1. Al2 O4 Sr1 (space group Pnma): hybrid DFT (HSE06) calculated band gap 6.25 eV; vs expt.: Al2 O4 Sr1 (P21): band gap 6.5 eV
2. half-Heusler LiZnSb: DFT (r2SCAN) density 5.05 g/cm³, cohesive energy 2.31 eV/atom; vs expt.: LiZnSb (GaGeLi type, P63mc): density 5.222 g/cm³
3. EuGe2-type SrGe2: rev-vdW-DF2 calculated band gap 0.00 eV
4. Li2ZnSnS4 (space group Pc), (010) surface: r²SCAN+rVV10 ionization energy 6.49 eV